We ran hybrid DFT (HSE06) on PbSnO₃ (I4/mcm) and found that its computed lowest direct bandgap is 3.670 eV. When PbSnO3 (Fd-3m) is measured, the band gap is 2.8 eV (powder, UV-vis diffuse reflectance).
When U₂OsC₂ (I4/mmm) (+2.4% biaxial strain in the (001) plane) is calculated with DFT (PBEsol), the D(E) averaged from about 0.2 eV below to about 0.2 eV above EF is 1.598 states/eV per atom, the largest local magnetic moment (spin contribution) is 0.101 μB, the strain energy per atom is 19.87 meV/atom and the average of the two in-plane principal stresses (tension taken as positive) is 8.984 GPa.
We ran DFT (r2SCAN) on V₃Cr₂Al (P4/mmm) and found that its volume is 12.9 Å3/atom.
We ran DFT-LDA on Ta₂Ir₅Co (Amm2) (+0.5% biaxial strain in the (001) plane) and found that its D(E) averaged from about 0.2 eV below to about 0.2 eV above EF is 0.491 states/eV per atom.
When Cd2GaBiO6 (R3) is calculated with TPSSh, the computed lowest direct bandgap is 0.870 eV.
We ran rVV10 on gamma-glycine (C₂H₅NO₂) (remark: doubtful) and found that its mh* (harmonic average over directions) is 4.946 mₑ.
When C₅H₃I₂N (Fmm2) (at 1 GPa) is calculated with DFT-LDA, the mh* (harmonic average over directions) is 0.788 mₑ.
We ran SG4 on Ba₂Hg₂PBiO (Cm) (remark: doubtful: the cells may differ in a second way, such as a distortion that only some of them made, so their differences needn't come from the stated change) and found that its D(E) averaged from about 0.2 eV below to about 0.2 eV above EF is 0.084 states/eV per atom.